When the neutral aluminum vacancy in IrAlF6 in R-3 (calculated in a cell of 32 atoms) is calculated with r2SCAN+D3(BJ), the total spin magnetic moment of the cell is 3 Bohr magnetons and the largest local magnetic moment (spin contribution) is 0.514 Bohr magnetons.
We ran r2SCAN on a scandium-for-zirconium substitution in ZrS in P4/nmm (1 out of 16) and found that its N(E) within ~0.4 eV of E_F is 0.567 states/eV per atom.
When a molybdenum-for-germanium substitution in ZnGeO3 in Pnma (1 out of 8) is calculated with r2SCAN, the ΔE_sub is -0.18 eV.
We ran B3PW91 on the neutral lead vacancy in La2PbSnO6 in R3 (calculated in a cell of 40 atoms) and found that its theoretical HOMO-LUMO energy gap ΔE_HL is 2.426 eV.
When the (11-20) surface of TiAuAl in P63/mmc (8.8 Å film) is calculated with HSE06, the E_vac − E_F is 4.71 eV.
When Co4V2SiGe3 in Amm2 is calculated with HISS (remark: doubtful: the cells may be in different spin or electronic states, so their differences needn't come from the stated change), the N(E) within ~0.4 eV of E_F is 0.210 states/eV per atom, the spin polarization near E_F is 27.77 % and the largest local magnetic moment (spin contribution) is 2.616 Bohr magnetons.
When Cd substituting for Li in Li2LaAlO4 in I-42m (1 in 8) is calculated with WC, the total spin magnetic moment of the cell is 0.926 Bohr magnetons and the largest local magnetic moment (spin contribution) is 0.093 Bohr magnetons.
When the Fe2Si(11-20) surface in P-3m1 (5.8 Å thick) is calculated with PBEsol, the N(E) within ~0.2 eV of E_F is 0.932 states/eV per atom, the spin polarization near E_F is -29.83 % and the largest local magnetic moment (spin contribution) is 2.497 Bohr magnetons.
When In substituting for Sn in Zr3Sn in Pm-3m (1 in 8) is calculated with LDA, the N(E) within ~0.4 eV of E_F is 1.244 states/eV per atom.
When a neutral Al-on-S antisite (2-fold site) in Al2S3 in I41md (40-atom cell) is calculated with RS-DDH, the theoretical maximum bandgap in the neighbourhood of the Fermi energy is 2.539 eV, the theoretical HOMO-LUMO energy gap ΔE_HL is 2.539 eV, the total spin magnetic moment of the cell is 1 Bohr magnetons and the largest local magnetic moment (spin contribution) is 0.188 Bohr magnetons. Experiment gives undoped Al2S3 (wurtzite) a band gap of 4.1 eV (298 K).
We ran r2SCAN on SrPtZn in P-6m2 and found that its N(E) within ~0.2 eV of E_F is 0.345 states/eV per atom and its average band velocity magnitude at E_F is 7.445 10⁵ m/s.
When BaCa2RuFe2O9 in P3m1 is calculated with r2SCAN+rVV10 (remark: doubtful: the cell and its end members may not have kept one structure), the alloy formation enthalpy from the P-3m1 parent compounds Ba3RuFe2O9 and Ca3RuFe2O9 is 14.22 meV atom⁻¹.
We ran PBEsol on hexagonal Y2O3 in P-3m1 and found that its atomic volume is 13.3 Å3/atom. Measurements on Y2O3 (Ia-3) find a volume of 14.87 Å³/atom (diffraction).
When neutral aluminum on the iridium site (8-fold site) in TaIr5Al4 in P4/mmm (calculated in a cell of 40 atoms) is calculated with r2SCAN+SOC, the N(E) within ~0.4 eV of E_F is 0.234 states/eV per atom.
When the Ta6VFe(100) surface in I4/mmm (4.5 Å thick) is calculated with PBEsol, the surface energy σ is 2.66 J m-2.
We ran HSE06 on an aluminum-for-tin substitution (site 2 of 2) in AgSn2As3 in Cc (1 out of 12) and found that its ΔE_sub is -0.54 eV.